Within vdW-DF-C09, Cr2Rh3Zn intermetallic (P4/mmm) (remark: doubtful: it includes the strain energy of another functional's geometry) is found to have an energy of formation of -0.06 eV/atom. NbVAl2 intermetallic (P4/mmm) was studied in PBEsol, where its energy of formation equals -0.25 eV/atom. TiV2Nb2Cr2 (C2/m) was studied in r2SCAN, where its energy of formation equals 0.13 eV/atom. Ag2MgS4Si (I-42m) was studied in r2SCAN+D3(BJ), where its energy of formation equals -0.82 eV/atom. Within SevenNet-l3i5 (machine-learned potential), TaVGe (P-62m) is found to have an energy of formation of -0.35 eV/atom. MoSe2Te2V (Pm) was studied in r2SCAN+rVV10, where its energy of formation equals -0.53 eV/atom. La3Cu intermetallic (Pnma) was studied in PBEsol, where its energy of formation equals -0.04 eV/atom. Within r2SCAN, Zr3Ti3Sn2Pb intermetallic (P-62m) is found to have an energy of formation of -0.42 eV/atom. NbNi3 intermetallic (P63/mmc) was studied in r2SCAN+rVV10 (remark: doubtful: it includes the strain energy of another functional's geometry), where its energy of formation equals -0.24 eV/atom. Experiment gives NbNi3 (Pmmn) a formation enthalpy of -130 kJ/mol (give or take 0.049, by calorimetry). the barium silver germanide Ba4AgGe (C2/c) was studied in rev-vdW-DF2 (remark: doubtful: it includes the strain energy of another functional's geometry), where its energy of formation equals -0.30 eV/atom. Within PBEsol, GeSi3Ti2 (Pmm2) is found to have an energy of formation of -0.46 eV/atom. SrIrZn2 (P63/mmc) was studied in PBEsol, where its energy of formation equals -0.24 eV/atom.